At the a Pourbaix diagram (r2SCAN, with tabulated energies of ions and oxides) level, mercury indium selenide (space group I$\bar{4}$) (pH: 1, window: potential) shows a worst-case Pourbaix instability (pH = 1, E = −0.7 to 0.7 V) of 0.56 eV/atom, a highest atomic fraction in aqueous or gaseous species (excluding O and H atoms) at pH 1 over the potential range −0.7 to 0.7 V of 71 %, a PBR based on oxygen-containing solid products at the largest decomposition driving force (pH 1, −0.7 to 0.7 V) of 0.0, a cathodic stability limit in aqueous solution at pH 1 of -0.24 V and an anodic stability limit in aqueous solution at pH 1 of 0.15 V.